When V<sub>2</sub>NiMg<sub>2</sub>O<sub>8</sub> (space group Cmce) is calculated with PBE+U, the net spin moment is 0.15 Bohr magnetons per atom.

When VTiO<sub>4</sub> (space group Pmn2<sub>1</sub>) is calculated with vdW-DF, the net spin moment is 0.17 Bohr magnetons per atom.

When an atomically thin sheet of TiMnCl<sub>6</sub> (-2.4% biaxial strain in its plane) is calculated with PBE+D2, the net spin moment is 0.62 Bohr magnetons per atom.

We ran PW91 on Fe2Co3Au3 (space group Pmmm) (at 16 GPa) and found that its net spin moment is 1.35 Bohr magnetons per atom.

When MnMg<sub>6</sub>LiO<sub>8</sub> (space group P4/mmm) (+2% biaxial strain in the (100) plane) is calculated with PBEsol, the net spin moment is 0.25 Bohr magnetons per atom.

When CoCsSi<sub>3</sub>O<sub>8</sub> (space group C2) is calculated with PBE+U, the net spin moment is 0.00 Bohr magnetons per atom.

When Pd<sub>5</sub>Co<sub>9</sub> (space group P3m1) is calculated with PBE, the net spin moment is 1.25 Bohr magnetons per atom.

When Ni<sub>10</sub>ZrCa (space group P6/mmm) is calculated with PBE, the net spin moment is 0.24 Bohr magnetons per atom.

When Al<sub>2</sub>TiLaO<sub>6</sub> (space group I-42m) (at 1.5 GPa) is calculated with r2SCAN, the net spin moment is 0.10 Bohr magnetons per atom.

When TiWHf<sub>2</sub>O<sub>8</sub> (space group Pm) (-1.6% biaxial strain in the (001) plane) is calculated with PW91, the net spin moment is 0.05 Bohr magnetons per atom.

We ran PBEsol on ErGa2 (space group P6/mmm) and found that its net spin moment is 0.83 Bohr magnetons per atom.

We ran r2SCAN on VTaTi<sub>2</sub>S<sub>8</sub> (space group Cmm2) and found that its net spin moment is 0.15 Bohr magnetons per atom.

When VNb<sub>3</sub>Se<sub>8</sub> (space group P3m1) is calculated with HSEsol, the net spin moment is 0.31 Bohr magnetons per atom.

We ran SCAN on BiPbFeSr (space group I4/mmm) (remark: not the ground state) and found that its net spin moment is 0.78 Bohr magnetons per atom.

When Cr<sub>2</sub>SrAs<sub>2</sub> (space group I4/mmm) (+3.6% uniaxial strain along [001], other dimensions held) is calculated with BLYP, the net spin moment is 0.00 Bohr magnetons per atom.

When VWO<sub>4</sub> (space group Cmmm) (-1% biaxial strain in the (010) plane) is calculated with PBE, the net spin moment is 0.35 Bohr magnetons per atom.

When CuCrO2 (space group C2/m) is calculated with optB86b-vdW, the net spin moment is 0.00 Bohr magnetons per atom.

We ran LDA on C14 HfFe2 (space group P63/mmc) and found that its net spin moment is 0.90 Bohr magnetons per atom. As measured, HfFe2 (MgCu2 type, Fd-3m) has a saturation moment per atom of 0.973 μB.

We ran revTPSS on Fe2CoPt (space group P4mm) and found that its net spin moment is 1.93 Bohr magnetons per atom.

We ran LDA on VCr<sub>2</sub>Te<sub>4</sub> (space group C2/m) and found that its net spin moment is 1.07 Bohr magnetons per atom.

When CrNaSe<sub>2</sub> (space group C2/m) is calculated with HSE03 (remark: not the ground state), the net spin moment is 0.00 Bohr magnetons per atom. When CrNaSe2 (R-3m) is measured, the saturation moment per atom is 0.75 μB (single crystal, in a saturating field, 2 K, SQUID magnetometry).

When Li8CrO6 (space group P63cm) is calculated with r2SCAN, the net spin moment is 0.13 Bohr magnetons per atom.

We ran revPBE on beta-FeB (space group Pnma) (spins alternating (010) planes) and found that its net spin moment is 0.00 Bohr magnetons per atom. In experiments on FeB (Pnma), the saturation moment per atom is 0.56 μB (extrapolated to 0 K).

When Cu<sub>3</sub>AgCo<sub>4</sub> (space group I4/mmm) is calculated with revPBE, the net spin moment is 0.87 Bohr magnetons per atom.

When AuNi (space group R-3m) (-3% biaxial strain in the (0001) plane) is calculated with revPBE, the net spin moment is 0.21 Bohr magnetons per atom.

When CoAg<sub>2</sub>Sb (space group Fm-3m) (on the lattice of Ag2CoAl) is calculated with PBE (remark: doubtful), the net spin moment is 0.25 Bohr magnetons per atom.

When MoReS<sub>3</sub>Se (space group P3m1) is calculated with PBE+D3(BJ), the net spin moment is 0.09 Bohr magnetons per atom.

When Al<sub>2</sub>CuCo (space group P4/mmm) (at 8 GPa) is calculated with r2SCAN, the net spin moment is 0.15 Bohr magnetons per atom.

We ran WC on In<sub>2</sub>Mn<sub>3</sub>Re<sub>3</sub>C<sub>2</sub> (space group Pmmm) (remark: not the ground state) and found that its net spin moment is 0.68 Bohr magnetons per atom.

When NbNiO<sub>2</sub>F<sub>2</sub> (space group C2/c) is calculated with PBE+U, the net spin moment is 0.17 Bohr magnetons per atom.

When VNa<sub>3</sub>F<sub>7</sub> (space group P4/mbm) is calculated with r2SCAN, the net spin moment is 0.09 Bohr magnetons per atom.

When ScGd (space group Pm-3m) is calculated with PBEsol (remark: not the ground state), the net spin moment is 3.58 Bohr magnetons per atom.